First-principles data

C2OsSc2 (Immm) by r²SCAN -> E_f -0.32 eV atom⁻¹
ordered Zr0.5Ti0.5Cu (P3m1) by PBE -> cell volume per atom 15.8 Å³ per atom
CsS (Immm) by r²SCAN -> magnetic moment 0.00 μB/atom
AsLaORu (P4/nmm) by PBE -> magnetic moment 0.00 μB/atom
RhTeTi (F-43m) by PBE -> cell volume per atom 19.9 Å³ per atom
As4FeRh (P2/m) by r²SCAN -> E_f -0.33 eV atom⁻¹
CaF2-type platinum dialuminide by PBE -> E_f -0.88 eV atom⁻¹ [expt.: formation enthalpy -252 kJ/mol (quoted from the de Boer and Pretorius compilations)]
Al2ILa2 (P63/mmc) by PBE -> E_coh 4.13 eV atom⁻¹, density of states at the Fermi energy 0.41 per eV per atom
As2BaInLi (I-4m2) by HSEsol -> theoretical band gap E_g 0.81 eV
Th2CO2 (P-3m1) by r²SCAN -> shear modulus μ 84 GPa, tensile modulus 216 GPa
lithium metastannate (C2/c) by r2SCAN+U -> cell volume per atom 9.7 Å³ per atom
Mn2NiGe (P4/mmm) by r²SCAN -> theoretical band gap E_g 0.00 eV
Ac2Al2VO7Br (P4bm) by r2SCAN+U -> magnetic moment 0.00 μB/atom
AuInGa (P4/nmm) by r²SCAN -> cell volume per atom 21.3 Å³ per atom
wurtzite cadmium(II) telluride by HSE06 -> theoretical band gap E_g 1.61 eV [expt.: CdTe (wurtzite, P63mc): band gap 1.53 eV (nanostructure, micro-photoluminescence)]
NaFeP (P4/nmm), double counting: fixed, kelvin: 600 by PBEsol+DMFT at 600 K with a fixed double counting -> smaller of the magnetic-ion shares of the valence and conduction band edge states in DMFT, taken as 0 when no gap exists or a wide band sets it 0.0 %